* AlGa<sub>3</sub>N<sub>4</sub> (Pm): GFN1-xTB (tight binding) total energy with respect to the Cm configuration with 42% unlike-atom pairs 0.458 meV atom⁻¹
* TaNO (C2/m): HSE06@PBE calculated E<sub>g</sub> 3.58 eV [measured: band gap = 2.03 eV (powder, optical)]
* Lu<sub>12</sub>V<sub>3</sub>In<sub>2</sub> (I4/mmm): DFT-PBE largest atomic spin magnetic moment 2.310 μ_B
* In<sub>4</sub>GaAs<sub>5</sub> (Imm2): DFT (LDA) volume 26.5 Å³/atom
* Ti<sub>3</sub>Mo<sub>2</sub>Cu<sub>5</sub> (P3m1), under an applied pressure of 15 GPa: DFT-r2SCAN volume 13.0 Å³/atom
* Sr2OCl2 (Cmmm), at 1.5 GPa: revPBE (remark: doubtful) hole effective mass (harmonic mean over directions) 2.148 m_0
* BaSrF4 (R-3m): optB88-vdW Voigt–Reuss–Hill shear modulus 30.33 GPa, polycrystalline Young's modulus (Hill) 80.38 GPa, elastic stiffness c11 115.6 GPa, elastic stiffness c12 58.54 GPa, elastic stiffness c13 55.98 GPa
* CaSrNb<sub>2</sub>O<sub>6</sub> (P4/mmm): DFT-PBEsol (remark: without LO-TO splitting) ω<sub>max</sub>(Γ) 686 cm⁻¹
* InLiSe (P4/mmm): AM05 incompressibility 26 GPa
* TaW3S2Se6 (Pm): PBE+D3(BJ) formation energy per atom -0.70 eV atom⁻¹
* NaBiTe<sub>2</sub> (P4/mmm): DFT-PBE average band velocity magnitude at E<sub>F</sub> 3.371 10⁵ m/s
* SnSiO4 (Cmmm), +2.4% biaxial strain in the (010) plane: DFT-PBEsol calculated E<sub>g</sub> (direct) 1.560 eV
* RuNiCu<sub>3</sub> (I4mm), -1.6% isotropic strain within the (110) plane: PET-OMat-S (machine-learned potential) volume 11.9 Å³/atom
* K<sub>2</sub>BrI (P4/mmm): PET-MAD-S 1.6 (machine-learned potential) incompressibility 20 GPa
* Sr<sub>2</sub>NbSnO<sub>6</sub> (Fm-3m): MACE-MPA-0 (machine-learned potential) formation energy per atom -2.59 eV atom⁻¹
* NaCl-type SnSe: MACE-MPA-0 (machine-learned potential) volume 27.6 Å³/atom [measured: volume = 27.27 Å³/atom (diffraction)]